DFT results

| Formula | Symmetry | System | Method | Remark | Result | observed |
|---|---|---|---|---|---|---|
| rock-salt rubidium bromide(001) surface | - | 10.2 Å thick | DFT-LDA | - | IP 5.74 eV | - |
| lanthanum zirconate pyrochlore | - | - | DFT (PBE) | - | mean atomic volume 14.6 Å^3/atom | volume 14.26 Å³/atom (diffraction) |
| CaN2 (calcium diazenide) | I4/mmm, tetragonal | neutral vacant calcium site (Vac_Ca), 24 atoms per supercell | PBE+D4 | - | density of states N(E) averaged over approximately EF ± 0.4 eV 0.453 states/eV per atom | - |
| ZrBeB(11-20) surface | P-6m2, hexagonal | 8.5 Å thick | r2SCAN meta-GGA | - | mean distance to the closest neighbouring atom 2.095 Å; z_max − z_min of the slab's atomic positions 6.763 Å; minimum interatomic distance 1.847 Å | - |
| θ-CuAl2(101) surface | I4/mcm, tetragonal | 3.8 Å thick | vdW-DF-cx | doubtful: it includes the strain energy of another functional's geometry | surface energy per unit area 1.60 J m-2 | - |
| BiSb3STe5 | Cm, monoclinic | neutral vacant tellurium site (Vac_Te) (site 1 of 5), pure-element reservoirs, 30-atom supercell | PET-OMat-S+D3(BJ) (machine-learned potential) | - | E_f 1.45 eV | - |
| GeP (germanium phosphide) | C2/m, monoclinic | atomically thin sheet, 2 ML | revPBE+D3(BJ) | doubtful: it includes the strain energy of another functional's geometry | energy of cleavage 1.12 J m-2 | - |
| covellite copper monosulfide(0001) surface | P63/mmc, hexagonal | 13.5 Å thick | DFT (PBE) | doubtful: it includes the strain energy of another functional's geometry | surface energy per unit area 0.65 J m-2 | - |
| rutile stannic oxide | P42/mnm, tetragonal | - | PBE+D3 | - | calculated largest gap near EF 0.713 eV; calculated HOMO-LUMO energy gap ΔEHL 0.713 eV | band gap 3.6 eV (bulk) |
| CaRbF3 | Pm-3m | - | DFT (PBE) | - | cell length a 4.513 Å; crystal density 3.298 g/cm^3; mean distance to the closest neighbouring atom 2.443 Å; mean interatomic distance between calcium and its 6 nearest neighbouring atoms 2.256 Å | a = 4.45 Å (cubic perovskite), density 3.429 g/cm³ (cubic perovskite, 298 K, X-ray density) |
| SnGeO4 | Cmmm, orthorhombic | - | B3LYP | - | calculated largest gap near EF 3.159 eV; calculated HOMO-LUMO energy gap ΔEHL 3.159 eV | - |
| AlGa2In2As5 | R3m, rhombohedral | - | PET-OMAD-S (machine-learned potential) | - | Hill-averaged shear modulus GH 30.04 GPa; E_Hill 77.04 GPa; elastic modulus C11 104.5 GPa; elastic modulus C12 38.66 GPa; elastic modulus C13 31.92 GPa; elastic modulus C33 117.1 GPa | - |
| GaTi2As3 | P-6m2, hexagonal | - | PET-OMAD-S (machine-learned potential) | without LO-TO splitting | highest phonon wavenumber at q = 0 (without LO–TO splitting) 274 cm^-1 | - |
| antifluorite Be2B | Fm-3m | (111) surface, 15.8 Å film | RPBE | - | vacuum work function 4.05 eV | - |
| SnGeSb4Se8 | C2/m, monoclinic | - | rVV10 | - | average layer spacing d_avg 12.99 Å | - |
| MoTiS3Te | P3m1, trigonal | neutral tellurium-on-molybdenum antisite defect (Te_Mo), pure-element reservoirs, 24-atom supercell | r2SCAN meta-GGA | doubtful: it includes the strain energy of another functional's geometry | E_f 5.22 eV | - |